| compound | symmetry | system | experimental value | method | remark | result |
|---|---|---|---|---|---|---|
| fluorite-type PtGa2 | Fm-3m | at p = 6 GPa | - | GGA-PBEsol | doubtful | electron-phonon coupling constant λ 0.681 |
| rock salt yttrium monosulfide | Fm-3m | - | - | r2SCAN meta-GGA | - | electron-phonon coupling constant λ 0.752; electrons' mean free path at 300 K 4.025 nm |
| body-centered cubic rubidium | - | at p = 4.5 GPa | - | r2SCAN meta-GGA | - | electron-phonon coupling constant λ 0.143; electrons' mean free path at 300 K 21.69 nm |
| CsCl-type rhodium aluminide | - | at p = 6 GPa | - | GGA-PBEsol | - | electron-phonon coupling constant λ 0.110; electrons' mean free path at 300 K 61.12 nm |
| B1 scandium phosphide | - | - | - | r2SCAN meta-GGA | - | electron-phonon coupling constant λ 0.102; electrons' mean free path at 300 K 33.76 nm |
| gamma-vanadium dihydride | Fm-3m | - | - | r2SCAN meta-GGA | - | electron-phonon coupling constant λ 0.354; electrons' mean free path at 300 K 5.068 nm |
| antiperovskite Sc3AlN | - | - | - | GGA-PBEsol | - | electron-phonon coupling constant λ 0.169; electrons' mean free path at 300 K 9.929 nm |
| fluorite-type AuIn2 | - | at p = 4 GPa | - | r2SCAN meta-GGA | - | electron-phonon coupling constant λ 0.341; electrons' mean free path at 300 K 19.15 nm |
| L12 ScGa3 | Pm-3m | - | electron–phonon coupling constant = 0.45 (by McMillan's formula, inverted McMillan formula from Tc and the Debye temperature) | GGA-PBEsol | doubtful | electron-phonon coupling constant λ 0.591 |
| beta-cobalt aluminide | - | - | - | GGA-PBEsol | - | electron-phonon coupling constant λ 0.063; electrons' mean free path at 300 K 63.94 nm |
| Ag | Fm-3m | - | electron–phonon coupling constant = 0.13 (recommended thermodynamic lambda) | r2SCAN meta-GGA | - | electron-phonon coupling constant λ 0.140; electrons' mean free path at 300 K 49.47 nm |
| B1 lanthanum monosulfide | - | - | - | GGA-PBEsol | - | electron-phonon coupling constant λ 0.345; electrons' mean free path at 300 K 8.119 nm |
| face-centered cubic platinum | - | - | electron–phonon coupling constant = 0.6 (empirical, from tunnelling, Tc and specific heat) | GGA-PBEsol | - | electron-phonon coupling constant λ 0.547; electrons' mean free path at 300 K 5.823 nm |
| cubic ReO3 | Pm-3m | - | - | r2SCAN meta-GGA | doubtful | electron-phonon coupling constant λ 0.216; electrons' mean free path at 300 K 24.36 nm |
| 1T-lithium titanium disulfide | - | (11-20) in-plane biaxial strain of +1.6%, no out-of-plane cell relaxation | - | GGA-PBEsol | - | electron-phonon coupling constant λ 0.752; electrons' mean free path at 300 K 1.770 nm |
| C15 ZrZn2 | - | - | - | GGA-PBEsol | - | electron-phonon coupling constant λ 0.731; electrons' mean free path at 300 K 1.776 nm |